Cs2Sn2O3 (Pnma): calculated and measured properties

Density
- calculated, r2SCAN+rVV10: 4.99 g/cm³
- calculated, DFT (r2SCAN): 4.71 g/cm³
- calculated, HSEsol: 4.87 g/cm³
- lab: 4.84 g/cm³ (orthorhombic)

Volume
- calculated, HSEsol: 26.87 Å³/atom
- calculated, DFT (r2SCAN): 27.77 Å³/atom
- calculated, r2SCAN+rVV10: 26.18 Å³/atom
- lab: 26.63 Å³/atom (diffraction)